InLiPdZr (space group F-43m, #216) by DFT-r2SCAN → a-axis length 6.510 Å
spinel MgV2O4 (space group Fd-3m), Cr substituting for Mg, 1 in 4 by DFT (LDA) (remark: not the ground state; doubtful: it includes the strain energy of another functional's geometry) → substitution energy E_sub 3.48 eV
Zr3C2S (space group P63/mmc) by MS0 → density of states N(E) averaged over approximately E_F ± 0.4 eV 0.203 states/eV per atom
cotunnite (Cl2Pb) by HSEsol → calculated band gap 3.83 eV; vs experiment: band gap = 4.86 eV (probably a direct gap, at an unstated temperature, from optical spectra, on microcrystals embedded in NaCl)
IrO2 (space group Pa-3), F substituting for O, 1 in 16 by DFT-PBEsol → substitution energy E_sub 0.45 eV
Al3Ir2Rh (space group P4/mmm, #123), V_Ir[0] defect, vs. pure elements, 24 atoms/cell by vdW-DF (remark: doubtful: it includes the strain energy of another functional's geometry) → ΔE_f 1.29 eV
As3Sn3Y10 (space group P-62m, #189), As_Sn[0] defect, vs. pure elements, 32 atoms/cell by DFT-r2SCAN → ΔE_f -1.05 eV
Mo3S5Te (space group Cm, #8) by MACE-MPA-0+D3(BJ) (machine-learned potential) → lowest q = 0 optical phonon frequency ν_opt (minus sign if imaginary) 92.42 cm⁻¹
ordered CuAl0.25Ga0.75Te2 (space group C2, #5) by DFT-HSE06 (remark: doubtful: it includes the strain energy of another functional's geometry) → excess enthalpy over a mechanical mixture of I-42d CuGaTe2 and I-42d CuAlTe2 0.207 meV/atom
CCr2Rh2 (space group R-3m, #166) by DFT-r2SCAN → mean atomic volume 11.2 Å3/atom
Bi4STe5 (space group P1), Cd substituting for Bi (site 4 of 4), 1 in 12 by MACE-MPA-0+D3(BJ) (machine-learned potential) → substitution energy E_sub 0.13 eV
O2Ti-II (space group Pbcn, #60) by vdW-DF-C09 → calculated band gap 2.68 eV; vs experiment: O2Ti (Pbcn): band gap = 3.18 eV (powder, nanostructure, valence-loss EELS and UV-VIS diffuse reflectance)